* FeCoNi₃ (space group #160): r2SCAN density of states within about 0.4 eV of the Fermi level 0.901 states/eV per atom, spin polarisation near the Fermi level -70.26 %, largest spin moment on one atom 2.797 μB
* SnGeS4 (space group I-4), 1 + 1 superlattice: WC volume 25.5 Å³ per atom
* Ti4MnCr (space group Cmme), 2 + 2 superlattice: r2SCAN density 5.455 g/cm³, mean distance to the nearest neighbour 2.548 Å, lattice constant a 4.352 Å, lattice constant b 9.597 Å, lattice constant c 8.699 Å, mean distance from Cr to its 8 nearest neighbours 2.668 Å
* Fe2CoPt (space group I4/mmm): WC (remark: doubtful: it includes the strain energy of another functional's geometry) formation energy -0.08 eV per atom
* Pt2In3 (space group P-3m1): HSE06 (remark: doubtful: it includes the strain energy of another functional's geometry) formation energy -0.67 eV per atom
* AgGaS₂ (space group #115): HSE06 shear modulus (Hill average) 23.96 GPa, Young's modulus (Hill average) 64.07 GPa, elastic constant C11 110.8 GPa, elastic constant C12 28.39 GPa, elastic constant C13 53.61 GPa, elastic constant C33 97.68 GPa; vs experiment: AgGaS2 (I-42d): shear modulus 19 GPa, Young's modulus 52 GPa
* chalcopyrite ZnSiSb₂: HSE06 hole mass (harmonic mean over directions) 0.148 m_e
* La₄Au₃Ga (space group #25): r2SCAN volume 27.9 Å³ per atom
* LiRuNiGa (space group #216): LDA density of states within about 0.4 eV of the Fermi level 0.984 states/eV per atom
* HfZr6In (space group P-6m2): PBEsol volume 22.0 Å³ per atom
* Ca2Ir2In (space group Immm): vdW-DF-C09 (remark: doubtful: it includes the strain energy of another functional's geometry) formation energy -0.45 eV per atom
* Sc₂Se₃, atomically thin sheet, untwisted bilayer, Se over a subsurface Se site of the other layer: r²SCAN+D3(BJ) ionization energy 6.65 eV
* SrPbBr (space group #166): r2SCAN (remark: doubtful: it relaxed to a cell whose proportions differ from the given one's by over 8%) calculated band gap 0.00 eV
* hexagonal PdTe: r2SCAN density of states within about 0.4 eV of the Fermi level 0.513 states/eV per atom
* MoWRhCo (space group #47), (2,2) superlattice: BEEF-vdW (remark: doubtful: differences from other cells or methods may come from unequal k-meshes, smearings or other settings) density of states within about 0.4 eV of the Fermi level 0.766 states/eV per atom
* CrB-type VB (space group #63): r²SCAN+rVV10 (remark: doubtful: it includes the strain energy of another functional's geometry) formation energy -0.93 eV per atom; vs experiment: formation enthalpy -138.49 kJ/mol, or -0.71768 eV/atom (298 K)
* Ce2O3 (space group P-3m1): WC magnetic moment 0.40 μB per atom
* Sc2SeSF2 (space group P4mm), 1 + 1 superlattice: TASK electron effective mass 0.52 electron masses
* ZrRhPdAg (space group Pmmm): PET-OMAD-S (machine-learned potential) formation energy -0.58 eV per atom
* NbRuO₄ (space group #31), (2,2) superlattice: SCAN+rVV10 (remark: doubtful: it includes the strain energy of another functional's geometry) formation energy -2.18 eV per atom
* La₂Lu₂SiGeO (space group #123), (2,2) superlattice: HSE06 calculated band gap 0.00 eV
* rock-salt InP: SOGGA Poisson's ratio (Hill average) 0.309, longitudinal speed of sound in a polycrystal 4.846 km/s, transverse speed of sound in a polycrystal 2.548 km/s, elastic Debye temperature 312.4 K; vs experiment: InP (F-43m): Poisson's ratio 0.292 (isotropic average of measured elastic constants), longitudinal speed of sound 5.16 km/s; InP (zincblende, F-43m): transverse speed of sound 3.1 km/s (300 K), Debye temperature 321 K (300 K)
* YPt₂Pb (space group #194): SCAN+rVV10 (remark: doubtful: it includes the strain energy of another functional's geometry) formation energy -0.91 eV per atom
* CrCoCuIn (space group #129), (1,1) superlattice: PBEsol magnetic moment 0.85 μB per atom